According to rev-vdW-DF2, Sc3GaSi (Pm-3m) has a bulk modulus B0 of 60 GPa.
At the PET-OMAD-S (machine-learned potential) level, LuCu2Tl (Fm-3m) shows a bulk modulus B0 of 90 GPa.
At the PBE level, LiBiO3 (R-3) shows a bulk modulus B0 of 57 GPa.
At the PET-MAD-S 1.6 (machine-learned potential) level, YIn2N3 (P-3m1) (on the lattice of YSc2N3) shows a bulk modulus B0 of 236 GPa.
According to PET-OMat-S (machine-learned potential), NaLiTaO2 (Cm) has a bulk modulus B0 of 80 GPa.
According to PBE, GaAl2N3 (P3m1) has a bulk modulus B0 of 186 GPa.
According to PET-OMat-S (machine-learned potential), Hf2Zr2NbN5 (Cm) has a bulk modulus B0 of 253 GPa.
According to PBEsol, CsGeCl3 (Pm-3m) (constrained to the CsGeBr3 lattice) has a bulk modulus B0 of 15 GPa.
At the PET-MAD-S 1.6 (machine-learned potential) level, LiScN2Cl2 (P21/c) shows a bulk modulus B0 of 42 GPa.
At the MACE-MPA-0 (machine-learned potential) level, PdCoNi6 (P4/mmm) shows a bulk modulus B0 of 207 GPa.
At the PBEsol level, CeYCo6B4 (P6/mmm) shows a bulk modulus B0 of 228 GPa.
At the LDA level, AlP (F-43m) (constrained to the AlAs lattice) shows a bulk modulus B0 of 55 GPa. Measurements on unstrained AlP (F-43m) find a bulk modulus of 95 GPa.
According to GFN1-xTB (tight binding), TiGeSi4N8 (I-4) has a bulk modulus B0 of 182 GPa.
At the MACE-MPA-0 (machine-learned potential) level, ScAlO3 (Cc) shows a bulk modulus B0 of 92 GPa. In the lab, ScAlO3 (Pnma) shows a bulk modulus of 218 GPa (isothermal equation of state from diffraction to 5.2 GPa).
According to PET-OMAD-S (machine-learned potential), Ti2MoRu3Si3 (Amm2) has a bulk modulus B0 of 215 GPa.
According to RPBE, TiInN2 (P4/mmm) has a bulk modulus B0 of 179 GPa.
At the EAM (force field) level, PdNi2 (Immm) shows a bulk modulus B0 of 148 GPa.
According to PET-MAD-S 1.6 (machine-learned potential), SnPbSi2P2As2 (Cm) (remark: doubtful: it relaxed to a cell whose proportions differ from the given one's by over 8%) has a bulk modulus B0 of 61 GPa.
According to PET-OMAD-S (machine-learned potential), CdGeAs2 (Aem2) has a bulk modulus B0 of 57 GPa. Measurements on CdGeAs2 (I-42d) find a bulk modulus of 69.9 GPa (from the measured elastic constants of Hailing et al. 1982).
According to SevenNet-0 (machine-learned potential), Cs2LuTa2O8 (P4/mmm) has a bulk modulus B0 of 56 GPa.
According to PBE, Sr2Si (Fm-3m) (on the lattice of Ca2Si) has a bulk modulus B0 of 57 GPa.
According to SevenNet-l3i5 (machine-learned potential), Co2Li11 (I-43m) (remark: not the ground state) has a bulk modulus B0 of 23 GPa.
At the PBEsol level, Al4PAs3 (Amm2) shows a bulk modulus B0 of 76 GPa.
At the MACE-MPA-0 (machine-learned potential) level, InGa3Al2P6 (P3m1) shows a bulk modulus B0 of 82 GPa.